Computed values

[HSE06] In3Mg (I4/mmm, no. 139): volume = 24.7 Å³ per atom
[LDA] ZnSe (P42/mnm, no. 136): volume = 22.6 Å³ per atom; vs observed: ZnSe (F-43m): volume 22.55 Å³/atom (diffraction)
[MS-PBEl] CuCaO2 (P4/mmm, no. 123), -2% uniaxial strain parallel to [100]: volume = 12.0 Å³ per atom
[r2SCAN] Mg4SSeTe2 (P3m1, no. 156): volume = 28.9 Å³ per atom
[SevenNet-0+D3(BJ) (machine-learned potential)] RuInNaH6 (P312, no. 149): volume = 10.6 Å³ per atom
[LDA] ilmenite-type TiMgO3, under biaxial strain of +1% in the (11-20) plane: volume = 10.1 Å³ per atom; vs observed: unstrained TiMgO3 (R-3): volume 10.26 Å³/atom (diffraction)
[PBEsol] Sn2Mn2Y (I4/mmm, no. 139) (remark: not the ground state): volume = 19.8 Å³ per atom
[r2SCAN] CoTaGe (P4/nmm, no. 129), +1.5% uniaxial strain parallel to [001]: volume = 14.0 Å³ per atom
[LDA] Ta3Te (Pm-3n): volume = 17.7 Å³ per atom
[PBEsol] TaV2TiSi4 (Pmm2, no. 25): volume = 14.0 Å³ per atom
[HSE06] Au2IrRu (I-4m2, no. 119): volume = 15.3 Å³ per atom
[PET-MAD-S 1.6 (machine-learned potential)] Ba2CN2F2 (P-3m1, no. 164): volume = 20.1 Å³ per atom
[PBEsol] CuNiRuTa (Pmmm, no. 47), under biaxial strain of -2.4% in the (001) plane: volume = 12.7 Å³ per atom
[HSE06] Ba4MgCd (P4/mmm): volume = 49.5 Å³ per atom
[r2SCAN] SnZn2CdSr (Imm2, no. 44): volume = 23.6 Å³ per atom
[BEEF-vdW] HfTe2 (P-3m1): volume = 32.3 Å³ per atom
[PBEsol] CrNb2CN2 (Immm), -3% biaxial strain in the (010) plane: volume = 9.6 Å³ per atom
[PBEsol] SrAg2Se2 (P-3m1): volume = 23.8 Å³ per atom
[BLYP] Ni2TiSi2 (I4/mmm, no. 139): volume = 13.7 Å³ per atom
[HSE03] HfCo2Sc (Fm-3m, no. 225): volume = 16.3 Å³ per atom
[r²SCAN+rVV10] Sn2CdPbSe4 (C2/m, no. 12): volume = 26.5 Å³ per atom
[SevenNet-l3i5 (machine-learned potential)] Bi2CoO6 (P-31m, no. 162): volume = 13.4 Å³ per atom
[r²SCAN+rVV10] Nb8Ni3Ru (C2/m): volume = 15.6 Å³ per atom
[PET-OMAD-S (machine-learned potential)] In3AlAsSb3 (P3m1): volume = 31.5 Å³ per atom
[MS-B86bl] TaPt (P4/nmm), +3% biaxial strain in the (100) plane: volume = 16.8 Å³ per atom
[PBEsol] PtCs2H2 (I4/mmm, no. 139): volume = 24.9 Å³ per atom
[r2SCAN] ZnCdTe2 (Pmm2, no. 25): volume = 31.8 Å³ per atom
[r2SCAN] CoZn3N (P4/mmm, no. 123): volume = 12.4 Å³ per atom
[r2SCAN] hexagonal LiO, under biaxial strain of -0.8% in the (10-10) plane: volume = 7.8 Å³ per atom; vs observed: unstrained LiO (P63/mmc): volume 8.47 Å³/atom (diffraction)
[MACE-MPA-0+D3(BJ) (machine-learned potential)] SnZr2S2Se4 (P3m1, no. 156): volume = 24.0 Å³ per atom
[MACE-MPA-0 (machine-learned potential)] Pb7STe6 (R-3m, no. 166): volume = 34.2 Å³ per atom
[rVV10] Bi2Sb2SSeTe4 (Cm, no. 8): volume = 32.4 Å³ per atom